[GGA-PBEsol] SrRuO3 (I4/mcm): volume = 11.9 Å³/atom [expt.: SrRuO3 (Pnma): volume 12.08 Å³/atom (diffraction)]